First-principles data

DFT (PBEsol) gives InAl4Sb5 [I-4m2] a volume of 30.2 Å³ per atom. r2SCAN meta-GGA gives the point defect Hg<sub>Zn</sub> (site 2 of 3) in Cd<sub>3</sub>Zn<sub>3</sub>S<sub>2</sub>Se<sub>4</sub> [#8] (1/9 substitution) a substitution energy of 1.29 eV. When In0.25Ga0.75N (alloy, wurtzite, P63mc) is measured, the band gap is 2.71 eV (film, spectroscopic ellipsometry). HSE06 hybrid DFT predicts that a neutral Ga vacancy (site 1 of 2) in InGa3N4 [Pmm2] (32-atom cell) (remark: doubtful) has a calculated widest gap near the Fermi level of 0.846 eV. Experimentally, undoped BaO (rocksalt, Fm-3m) has a band gap of 4.0 eV. SOGGA11 predicts that the point defect Br<sub>O</sub> in NiAs-type barium oxide (x_Br = 2.78%) has a calculated widest gap near the Fermi level of 2.753 eV and a calculated gap between filled and empty levels of 0.000 eV. r2SCAN meta-GGA predicts that Cs<sub>2</sub>K<sub>2</sub>HgSb<sub>2</sub> [#166] has a mean electron effective mass of 0.30 electron masses. SCAN gives Mg<sub>2</sub>Pt<sub>9</sub>Sn [#123] a density of states within about 0.4 eV of the Fermi level of 0.597 states/eV per atom. DFT-LDA predicts that the point defect Se<sub>Br</sub> (site 1 of 2) in ordered LiBr<sub>0.5</sub>I<sub>0.5</sub> [#8] (1/12 substitution) has a net spin moment of the cell of 1 μB and a largest spin moment on one atom of 0.313 μB. In the lab, undoped AgInS2 (chalcopyrite, I-42d) shows a band gap of 1.87 eV (300 K). HSE06 hybrid DFT gives Sc substituting for Ag in chalcopyrite AgInS2 [I-42d] (1 in 8) (remark: doubtful: the moment doesn't fit the electron count, so bands are partly filled on this k-mesh) a calculated widest gap near the Fermi level of 1.240 eV, a calculated gap between filled and empty levels of 0.000 eV, a net spin moment of the cell of 1.25 μB and a largest spin moment on one atom of 0.248 μB. PET-OMat-S (machine-learned potential) gives Hf<sub>4</sub>AuS<sub>8</sub> [#216] a longitudinal speed of sound in a polycrystal of 3.798 km/s, a transverse speed of sound in a polycrystal of 1.828 km/s and an elastic Debye temperature of 216.8 K. DFT-LDA gives the point defect Ge<sub>Ga</sub> (site 2 of 4) in ordered GaP<sub>0.125</sub>As<sub>0.875</sub> [#146] (1/16 substitution) (remark: doubtful) a net spin moment of the cell of 0.341 μB and a largest spin moment on one atom of 0.025 μB. PET-OMAD-S (machine-learned potential) predicts that Ga<sub>6</sub>In<sub>2</sub>As<sub>7</sub>Sb [#8] has a volume of 24.7 Å³ per atom. DFT (PBEsol) gives LaFeSi<sub>3</sub> [#107] (remark: without LO-TO splitting) a highest zone-center phonon frequency of 396 cm⁻¹. SG4 predicts that the point defect Br<sub>Cl</sub><sup>0</sup> in Cs<sub>4</sub>HClBr<sub>2</sub> [#10] (32-atom host supercell, chemical potentials taken from the elemental phases) (remark: doubtful: it includes the strain energy of another functional's geometry) has a formation energy of 0.25 eV. DFT (PBEsol) predicts that Y<sub>6</sub>PdBi<sub>2</sub> [#189] has a lowest optical phonon at the zone centre (negative if imaginary) of 55.02 cm⁻¹. r²SCANh gives the point defect Pd<sub>Cd</sub> in Cd<sub>2</sub>GeAs<sub>4</sub> [#62] (1/8 substitution) (remark: doubtful) a calculated widest gap near the Fermi level of 0.415 eV and a calculated gap between filled and empty levels of 0.415 eV. HSEsol predicts that the AlGeP(11-20) surface [#156] (3.9 Å thick layer) has an electron affinity of 3.99 eV. HISS+SOC gives the Rb<sub>3</sub>CoH<sub>6</sub>(110) surface [#225] (11.9 Å thick layer) an electron affinity of 1.24 eV. r²SCAN+rVV10 predicts that a neutral Y vacancy in Y2Ni4CuP3 [P-4m2] (40-atom cell) has a density of states within about 0.4 eV of the Fermi level of 0.518 states/eV per atom. r2SCAN meta-GGA gives a sheet of W2Mo3S9Se [Cm] (1 layer) (remark: doubtful: it includes the strain energy of another functional's geometry) a formation energy of -0.92 eV per atom. v2-sregTM predicts that a (010)-cut slab of CaO<sub>3</sub> (roughly 9 Å in thickness, outermost O sites occupied by Se) has a calculated band gap of 1.93 eV. HISS gives the point defect Cd<sub>Au</sub> in Sr<sub>3</sub>Pt<sub>7</sub>Au<sub>2</sub> [#12] (1/6 substitution) a density of states within about 0.4 eV of the Fermi level of 0.383 states/eV per atom. HSEsol predicts that ordered Sn<sub>0.1875</sub>Si<sub>0.8125</sub> [#6] has a calculated widest gap near the Fermi level of 0.382 eV and a calculated gap between filled and empty levels of 0.382 eV. MACE-MPA-0 (machine-learned potential) gives YZr4Ru5 [P4/mmm] a formation energy of -0.60 eV per atom. r2SCAN meta-GGA gives the CaBi(110) surface [#123] (13.1 Å thick layer) a density of states within about 0.2 eV of the Fermi level of 0.443 states/eV per atom. r2SCAN meta-GGA predicts that the point defect Mn<sub>Fe</sub> in Fe<sub>2</sub>PtPdSi<sub>2</sub> [#99] (1/8 substitution) has a density of states within about 0.4 eV of the Fermi level of 0.520 states/eV per atom, a spin polarisation near the Fermi level of -63.97 %, a net spin moment of the cell of 16.62 μB and a largest spin moment on one atom of 2.882 μB. DFT (PBEsol) gives the NiAg<sub>2</sub>Cu<sub>4</sub>(100) surface [#107] (4.1 Å thick layer) (remark: doubtful: the cells may differ in a second way, such as a distortion that only some of them made, so their differences needn't come from the stated change) a work function of 4.40 eV. r2SCAN meta-GGA gives the point defect Va<sub>Zr</sub><sup>0</sup> in Zr<sub>2</sub>PtPdGa<sub>2</sub> [#187] (36 atoms/cell) a mean outward shift of the defect site's first shell of neighbours of -0.097 Å and a largest shift of a host atom of 0.303 Å. MACE-MPA-0 (machine-learned potential) gives the TiNbO<sub>4</sub>(100) surface [#51] (5.8 Å thick layer) a surface energy of 0.31 J/m². PBEsol+SOC predicts that trivanadium tetrasulfide [#12] has a net magnetic moment of 0.28 μB per atom. r2SCAN meta-GGA gives the point defect Bi<sub>Te</sub> (next to 3 Hf) in a sheet of Hf<sub>2</sub>TiSe<sub>2</sub>Te<sub>4</sub> (1/12 substitution) a density of states within about 0.4 eV of the Fermi level of 0.286 states/eV per atom. r2SCAN meta-GGA predicts that the (100) surface of CdHgZn3Se5 [Imm2] (4.1 Å film) has an ionization potential of 5.66 eV. DFT (PBEsol) predicts that the point defect Va<sub>Sr</sub><sup>0</sup> in BaSr<sub>2</sub>InO [#123] (30 atoms/cell) has a density of states within about 0.4 eV of the Fermi level of 0.693 states/eV per atom.